First-principles data

| Crystal | Symmetry | Case | Theory | Volume [Å³ per atom] | expt. |
|---|---|---|---|---|---|
| vanadium sulfide V5S4 | I4/m | +1% uniaxial strain along [001] | DFT-r2SCAN | 14.1 | unstrained V5S4 (I4/m): volume = 14.47 Å³/atom (diffraction) |
| intermetallic TiCoPtAl | F-43m | - | DFT-PBEsol | 13.6 | - |
| barium tin oxide BaSn3O4 | P-62c | - | DFT-PBEsol | 18.8 | - |
| AlB2N2P | P3m1 | at 6 GPa | DFT-HSE06 | 9.1 | - |
| potassium sodium manganese hydride KNaMnH6 | P42/mmc | - | DFT (LDA) | 12.0 | - |
| NaBaPbNbO6 | F-43m | - | DFT-PBEsol | 14.0 | - |
| zincblende aluminum arsenide | F-43m | - | SCAN | 22.8 | volume = 22.67 Å³/atom (diffraction) |
| BiNS2F6 | Cmmm | - | HSE06+D3 | 18.5 | - |
| lanthanum platinum silicide La2Pt5Si2 | P4/mmm | - | DFT-HSE06 | 18.5 | - |
| intermetallic PtCoAl | Pnma | - | MACE-MPA-0 (machine-learned potential) | 13.5 | - |
| ordered Ta0.5Nb0.5W | Pmmm | +1.5% biaxial strain in the (001) plane | DFT-PBEsol | 16.7 | - |
| intermetallic FePt6Ni | P4/mmm | +1.5% biaxial strain in the (001) plane | EAM (force field) | 14.0 | - |